First-principles data

LiOsO3 (space group R-3c), +3% biaxial strain in the (0001) plane by PET-OMAD-S (machine-learned potential) => volume 10.0 Å³ per atom
SrTaNb2O6 (space group Amm2) by PBE => volume 13.1 Å³ per atom
Be3NF3 (space group Pm-3m) by PBEsol => volume 6.9 Å³ per atom
In2BN3 (space group P6_3mc) by PBEsol => volume 12.2 Å³ per atom
SnO2 (space group C2221) by PBEsol => volume 22.4 Å³ per atom; vs observed: SnO2 (P42/mnm): volume 11.91 Å³/atom (diffraction)
rutile-type iridium(IV) oxide by PBEsol => volume 10.6 Å³ per atom; vs observed: volume 10.68 Å³/atom (diffraction)
La2WO6 (space group P2_12_12_1), -1% [010] uniaxial strain by SevenNet-0 (machine-learned potential) => volume 15.3 Å³ per atom; vs observed: unstrained La2WO6 (Pmn21): volume 15.04 Å³/atom (298 K, diffraction)
Sn2GeSiO8 (space group Pmmm) by rigid-ion Morse (force field) => volume 10.4 Å³ per atom
Al3BN4 (space group P-43m) by SevenNet-l3i5 (machine-learned potential) => volume 9.4 Å³ per atom
AlBiFe2O6 (space group R3), -0.75% [0001] uniaxial strain by PBEsol => volume 10.8 Å³ per atom
vanadium-gallium (V3Ga) (space group Cmmm) by PBE => volume 13.8 Å³ per atom
MoCr6Co (space group P-6m2) by vdW-DF-cx => volume 11.9 Å³ per atom